revPBE predicts that K2NbBiO6 (space group Fm-3m, No. 225) has a calculated band-gap energy of 0.00 eV.
PBE0@PBE predicts that PbMgSeTe (space group P3m1) has a calculated band-gap energy of 1.94 eV.
DFT (LDA) gives ZrWC2 (space group R-3m, No. 166) a mean atomic volume of 11.1 Å³/atom.
DFT-PBEsol gives Ga8As7P (space group P3m1, No. 156) (-2.4% biaxial strain parallel to (0001)) a calculated band-gap energy of 0.62 eV.
DFT-PBE gives Ba2PbTi3O9 (space group P4/mmm, No. 123) (remark: doubtful) a direction-averaged hole mass mh (harmonic mean) of 1.591 m₀.
PW91 predicts that Heusler MnNi2Sb has a net magnetic moment μ of 1.02 Bohr magnetons per atom. When it is measured, the saturation moment per atom is 0.805 μB (low-temperature magnetization).
HSE06@PBE predicts that a freestanding sheet of HfS2 has an E_vac − E_CBM of 4.71 eV.
DFT-PBEsol gives Pt2SiGe (space group Pmc2_1, No. 26) (cell parameters taken from Ni2SiGe) a density of states N(E) averaged over approximately EF ± 0.2 eV of 0.197 states/eV per atom.